{"compound": "InPS4", "space_group": "I-4, no. 82", "method": "r2SCAN+rVV10", "lattice constant a [Å]": 5.653, "lattice constant c [Å]": 9.027, "experiment": "a = 5.59 Å (tetragonal)"}
{"compound": "Nd4InSbS9", "space_group": "P4_32_12, no. 96", "method": "optB88-vdW", "lattice constant a [Å]": 10.175, "lattice constant c [Å]": 28.082, "experiment": "a = 10.072, c = 27.829 Å (293 K, diffraction)"}
{"compound": "rock-salt SmTe", "system": "4f states included as valence states", "method": "r2SCANh", "lattice constant a [Å]": 6.605, "experiment": "a = 6.594 Å (cubic)"}
{"compound": "graphite (C)", "space_group": "P63/mmc", "method": "rev-vdW-DF2", "lattice constant a [Å]": 2.465, "lattice constant c [Å]": 6.654, "experiment": "a = 2.456, c = 6.706 Å (graphite)"}
{"compound": "Na2Ga2GeS6", "space_group": "Fdd2, no. 43", "method": "r2SCAN+D4", "lattice constant a [Å]": 12.582, "lattice constant b [Å]": 22.486, "lattice constant c [Å]": 7.223, "experiment": "a = 12.405, b = 22.73, c = 7.274 Å (293 K, diffraction, on the paper's own axes)"}
{"compound": "CsCl-type PdAl", "method": "DFT (r2SCAN)", "lattice constant a [Å]": 3.052, "experiment": "a = 3.049 Å (CsCl type, phase stable above 1128 K)"}
{"compound": "ZrSnS3", "space_group": "Pnma, no. 62", "method": "vdW-DF-cx", "lattice constant a [Å]": 9.142, "lattice constant b [Å]": 3.703, "lattice constant c [Å]": 13.678, "experiment": "a = 9.188, b = 3.717, c = 13.839 Å (diffraction, on the paper's own axes)"}
{"compound": "B4C", "space_group": "Cm", "method": "r2SCAN+rVV10", "lattice constant a [Å]": 8.746, "lattice constant b [Å]": 5.590, "lattice constant c [Å]": 5.040, "cell angle β [degrees]": 118.78}
{"compound": "C15 ZrCo2", "space_group": "Fd-3m", "method": "BEEF-vdW", "lattice constant a [Å]": 6.950, "experiment": "a = 6.9 Å (C15)"}
{"compound": "Sr2Si5N8", "space_group": "Pmn2_1, no. 31", "method": "rev-vdW-DF2", "lattice constant a [Å]": 5.727, "lattice constant b [Å]": 6.842, "lattice constant c [Å]": 9.371}
{"compound": "MnNb2O6", "space_group": "Pbcn", "method": "HSEsol", "lattice constant a [Å]": 14.335, "lattice constant b [Å]": 5.718, "lattice constant c [Å]": 5.029, "experiment": "a = 14.424, b = 5.761, c = 5.084 Å (diffraction, on the paper's own axes)"}
{"compound": "tetragonal USi2", "method": "revPBE+D3", "lattice constant a [Å]": 3.831, "lattice constant c [Å]": 13.939, "experiment": "a = 3.922, c = 14.154 Å"}